MoCuNi₂ (space group I4/mmm, #139) / HISS / near-Fermi-level density of states (DOS, window half-width ≈ 0.2 eV): 0.562 states/eV per atom / Fermi velocity averaged over the Fermi surface: 3.527 10⁵ m/s
Sr₂MgAg (space group R3m, #160) / r²SCAN+SOC / near-Fermi-level density of states (DOS, window half-width ≈ 0.2 eV): 0.750 states/eV per atom / Fermi velocity averaged over the Fermi surface: 5.051 10⁵ m/s
B5N3As2 (space group Imm2) / r2SCAN / near-Fermi-level density of states (DOS, window half-width ≈ 0.2 eV): 0.025 states/eV per atom
ordered Sn₃Te₀.₅Se₁.₅ (space group Amm2, #38) / HSE06 / near-Fermi-level density of states (DOS, window half-width ≈ 0.2 eV): 0.321 states/eV per atom
Heusler MnCo2Si (space group Fm-3m), -0.5% biaxial strain in the (001) plane / PBEsol / near-Fermi-level density of states (DOS, window half-width ≈ 0.2 eV): 0.304 states/eV per atom / Fermi velocity averaged over the Fermi surface: 5.081 10⁵ m/s / degree of spin polarisation around E_F: 97.86 % / max. atomic spin moment m_s: 2.907 μB / energy relative to the unstrained structure: 0.513 meV atom⁻¹ / mean biaxial stress (tension positive): -1.581 GPa [experiment: unstrained MnCo2Si (L21, Fm-3m): ordered moment = 3.6 μB (for Mn)]
Mg₃Pt₂Au (space group P4/mmm, #123), -0.75% biaxial strain in the (110) plane / LDA / near-Fermi-level density of states (DOS, window half-width ≈ 0.2 eV): 0.246 states/eV per atom
NiAu2CuSn2 (space group Immm), +2.25% uniaxial strain along [001], other dimensions held / WC / near-Fermi-level density of states (DOS, window half-width ≈ 0.2 eV): 0.447 states/eV per atom
Ru2IrNi2Al5 (space group P4mm), +1.5% uniaxial strain along [100] / HSE06 / near-Fermi-level density of states (DOS, window half-width ≈ 0.2 eV): 0.265 states/eV per atom
NbNi2Ga (space group P4/mmm) / SCAN / near-Fermi-level density of states (DOS, window half-width ≈ 0.2 eV): 0.640 states/eV per atom / Fermi velocity averaged over the Fermi surface: 4.707 10⁵ m/s
Zr₃FeO (space group Pm3̄m, #221) / PBEsol (remark: not the ground state) / near-Fermi-level density of states (DOS, window half-width ≈ 0.2 eV): 1.005 states/eV per atom / degree of spin polarisation around E_F: -27.31 % / max. atomic spin moment m_s: 2.542 μB
Pt2Mo-type MoNi₂, -3% biaxial strain in the (001) plane / r²SCAN+rVV10 / near-Fermi-level density of states (DOS, window half-width ≈ 0.2 eV): 0.619 states/eV per atom / Fermi velocity averaged over the Fermi surface: 4.102 10⁵ m/s / energy relative to the unstrained structure: 32.37 meV atom⁻¹ / mean biaxial stress (tension positive): -14.72 GPa
Ti₃Co₂Ir₃ (space group P6̄2m, #189), -3.6% uniaxial strain along [0001] / r2SCAN / near-Fermi-level density of states (DOS, window half-width ≈ 0.2 eV): 0.960 states/eV per atom / energy relative to the unstrained structure: 17.07 meV atom⁻¹ / uniaxial stress (tension positive): -10.45 GPa
Sc₃ZnAl₂ (space group P4/mmm, #123), +3% biaxial strain in the (110) plane, other dimensions held / PBEsol / near-Fermi-level density of states (DOS, window half-width ≈ 0.2 eV): 0.594 states/eV per atom / energy relative to the unstrained structure: 20.00 meV atom⁻¹ / mean biaxial stress (tension positive): 5.384 GPa
Hf2SiO (space group P63/mmc), +1.5% biaxial strain in the (0001) plane, other dimensions held / r²SCAN+SOC / near-Fermi-level density of states (DOS, window half-width ≈ 0.2 eV): 0.290 states/eV per atom / energy relative to the unstrained structure: 7.425 meV atom⁻¹ / mean biaxial stress (tension positive): 5.278 GPa
CrMn₂Ga (space group Fm3̄m, #225), -1.2% biaxial strain in the (001) plane / SOGGA (remark: doubtful) / near-Fermi-level density of states (DOS, window half-width ≈ 0.2 eV): 0.777 states/eV per atom / Fermi velocity averaged over the Fermi surface: 2.247 10⁵ m/s / degree of spin polarisation around E_F: -72.71 % / max. atomic spin moment m_s: 0.925 μB / energy relative to the unstrained structure: 3.132 meV atom⁻¹ / mean biaxial stress (tension positive): -3.580 GPa
Heusler Co₂FeSi / PBEsol+SOC / near-Fermi-level density of states (DOS, window half-width ≈ 0.2 eV): 1.126 states/eV per atom / max. atomic spin moment m_s: 2.727 μB / max. abs. orbital moment on a single atom: 0.067 μB [experiment: ordered moment = 2.6 μB (L2_1 full Heusler, for Fe, 300 K, XMCD at L2)]